Computed values

NaLiTe (space group P4/nmm)
functional: HSE06
mean atomic volume: 24.9 A^3/atom
experiment: NaLiTe (Pnma): volume 25.07 Å³/atom (diffraction)

AuInPdY (space group No. 216)
functional: SevenNet-0 (machine-learned potential)
mean atomic volume: 20.7 A^3/atom

Cr2MnO8Ti (space group No. 8)
functional: r²SCAN
mean atomic volume: 11.1 A^3/atom

IrLa3 (space group No. 62)
functional: PBEsol
mean atomic volume: 29.6 A^3/atom

AgPtW (space group No. 129)
functional: PBEsol
mean atomic volume: 15.7 A^3/atom

Al8GaInN10 (space group No. 83)
functional: LDA
mean atomic volume: 8.7 A^3/atom

Hf4Ni7PdSn4 (space group No. 215)
functional: HSE06
mean atomic volume: 15.5 A^3/atom

As2Cs2In2O (space group No. 12)
functional: r²SCAN
mean atomic volume: 30.2 A^3/atom

NaTl2AlF6 (space group Fm-3m)
functional: r2SCAN+rVV10
mean atomic volume: 14.0 A^3/atom

Mo2Pd6Pt (space group No. 12)
functional: r²SCAN
mean atomic volume: 15.0 A^3/atom

Pb3Si4Zn5 (space group No. 215)
functional: WC
mean atomic volume: 21.4 A^3/atom

Co4Ni4Pd4Pt (space group No. 87)
functional: PET-OMat-S (machine-learned potential)
mean atomic volume: 12.7 A^3/atom